First-principles data

Ca$_{2}$SnTe$_{3}$ (space group P$\bar{3}$m1, trigonal) by hybrid DFT (HSE06) -> computed band gap 1.8 eV
IrCuAl$_{2}$ (space group Cmme, orthorhombic), -2.4% uniaxial strain along [010], other dimensions held by hybrid DFT (HSE06) -> computed band gap 0.0 eV
TiGe$_{2}$O$_{6}$ (space group P$\bar{3}$1m, trigonal) by DFT (PBEsol) -> C$_{13}$ 149.6 GPa, C$_{33}$ 326.5 GPa, C$_{44}$ 166.9 GPa, Poisson's ratio (Voigt–Reuss–Hill average) 0.253, longitudinal wave velocity of the polycrystalline aggregate 8.673 km/s, transverse sound velocity v$_{t}$ of the polycrystalline aggregate 4.984 km/s
NbV$_{4}$Rh$_{5}$ (space group P4/mmm, tetragonal), +2.4% uniaxial strain along [100] by WC -> average DOS within approximately ±0.2 eV of the Fermi level 1.132 states/eV per atom
Mg-Hf-Rh-Zn compound MgHfRh₄Zn₂ (space group P4/mmm, tetragonal), P4/mmm ordering, 67% unlike pairs by DFT (PBEsol) -> cell volume per atom 14 A^3/atom
La$_{3}$In$_{3}$ZrTe$_{8}$ (space group R$\bar{3}$m, rhombohedral), on the lattice of Y3In3ZrTe8 by mTASK -> computed band gap 0.0 eV
TaTi$_{3}$P$_{2}$ (space group I4mm, tetragonal) by DFT (PBEsol) -> G$_{H}$ 96.31 GPa, isotropic Young's modulus in the Voigt–Reuss–Hill (VRH) scheme 246.5 GPa, C$_{11}$ 258.7 GPa, C$_{12}$ 157.5 GPa, C$_{13}$ 117.8 GPa, C$_{33}$ 383.9 GPa
C$_{18}$H$_{10}$Cl$_{2}$O$_{2}$Se$_{2}$ (space group P2$_{1}$/c, monoclinic) by DSH -> computed minimum direct band gap 2.782 eV
ScCuF$_{6}$ (space group R$\bar{3}$m, rhombohedral) by SevenNet-0 (machine-learned potential) -> minimum optical phonon frequency ω$_{min}$ at the Γ point (imaginary modes negative) -213.4 cm-1
Pb$_{2}$GeHgTe$_{4}$ (space group Cmmm, orthorhombic), on the lattice of Pb2SnHgTe4 by DFT (PBEsol) -> average DOS within approximately ±0.2 eV of the Fermi level 0.361 states/eV per atom
FeCu$_{3}$ (space group I4/mmm, tetragonal) by r2SCAN+rVV10 -> cell volume per atom 12 A^3/atom
TiNi$_{3}$ (space group P2$_{1}$/m, monoclinic) by MEAM (force field) -> bulk modulus K 147 GPa
Mn2InGa (space group P4/mmm) by PBEsol+SOC -> average DOS within approximately ±0.2 eV of the Fermi level 0.514 states/eV per atom, largest on-site spin moment 2.655 μB, largest absolute orbital contribution to an atom's magnetic moment 0.018 μB
MnSnPAs (space group I2$_{1}$2$_{1}$2$_{1}$, orthorhombic) by DFT (PBEsol) (remark: not the ground state) -> E$_{form}$ 0.1 eV per atom
ScSbS (space group P4/nmm, tetragonal), +3% uniaxial strain along [001] by DFT (r2SCAN) -> average DOS within approximately ±0.2 eV of the Fermi level 0.116 states/eV per atom, elastic strain energy 7.979 meV per atom, uniaxial normal stress (compression negative) 3.762 GPa
Sc$_{3}$RuIr$_{2}$Al$_{3}$ (space group P$\bar{6}$2m, hexagonal), -2.4% uniaxial strain along [0001] by BLYP -> average DOS within approximately ±0.2 eV of the Fermi level 0.787 states/eV per atom
ScPt$_{5}$In$_{2}$ (space group I4/mmm, tetragonal) by DFT (PBEsol) -> average DOS within approximately ±0.2 eV of the Fermi level 0.294 states/eV per atom
MgHgTe$_{2}$ (space group Aem2, orthorhombic) by hybrid DFT (HSE06) -> computed band gap 1.5 eV
Hf$_{2}$Sn$_{3}$S$_{10}$ (space group P$\bar{3}$m1, trigonal) by HSE06+D3(BJ) -> computed minimum direct band gap 2.499 eV
Zr$_{4}$GaSi (space group I422, tetragonal), at 1.5 GPa by DFT (PBEsol) -> computed band gap 0.0 eV
VSi$_{2}$C$_{3}$ (space group Cmc2$_{1}$, orthorhombic), Cmc21 order with 56% unlike pairs by optB86b-vdW -> magnetic moment per atom 0.2 μB/atom
Ag$_{2}$Al$_{2}$SeS$_{3}$ (space group C2/m, monoclinic) by PET-OMAD-S (machine-learned potential) -> cell volume per atom 29 A^3/atom
Ge$_{3}$Sn$_{3}$C$_{4}$ (space group R3m, rhombohedral) by DFT (r2SCAN) -> E$_{form}$ 0.9 eV per atom
MoZr$_{2}$Se$_{3}$Te$_{3}$ (space group P3m1, trigonal) by r2SCAN+rVV10 -> E$_{form}$ -0.8 eV per atom
C$_{13}$H$_{11}$Br$_{2}$N$_{2}$Sb (space group Cm, monoclinic), at 4 GPa by hybrid DFT (HSE06) -> computed band gap 2.8 eV
IrMn$_{3}$Ag$_{2}$ (space group Pm, monoclinic), -3% biaxial strain in the (001) plane, other dimensions held by DFT (PBEsol) -> average DOS within approximately ±0.2 eV of the Fermi level 0.741 states/eV per atom, spin polarisation of the electronic states near the Fermi level 2.39 %, largest on-site spin moment 3.450 μB, elastic strain energy 26.51 meV per atom, average in-plane stress (σ$_{xx}$ + σ$_{yy}$)/2 (tensile > 0) -10.50 GPa
rock-salt YSe (space group Fm-3m), +1.6% uniaxial strain along [001] by M06-SX -> cell volume per atom 24 A^3/atom; vs measured: unstrained YSe (Fm-3m): volume 23.19 Å³/atom (diffraction)
PbReF$_{6}$ (space group R$\bar{3}$m, rhombohedral) by DFT (r2SCAN) -> effective mass of electrons 1.74 m_e
L12 VPt$_{3}$, +1% biaxial strain in the (001) plane by DFT (r2SCAN) -> magnetic moment per atom 0.3 μB/atom; vs measured: unstrained VPt3 (Cu3Au type, Pm-3m): saturation moment per atom 0.0253 μB (atomically ordered)
Ni$_{3}$Li (space group I4/mmm, tetragonal) by DFT (PBEsol) -> cell volume per atom 10 A^3/atom
Sn$_{2}$Te$_{3}$ (space group P1, triclinic), +1% biaxial strain in the (001) plane by PET-OMat-S (machine-learned potential) -> cell volume per atom 35 A^3/atom
CO2 (space group Pbcn) by HSE06+D3 -> c lattice constant 5.962 Å, density 1.563 g cm⁻³, mean nearest-neighbor separation 1.162 Å; vs measured: CO2 (solid, Pa-3): density 1595.2 kg/m³ (173.15 K, solid at equilibrium with its vapour)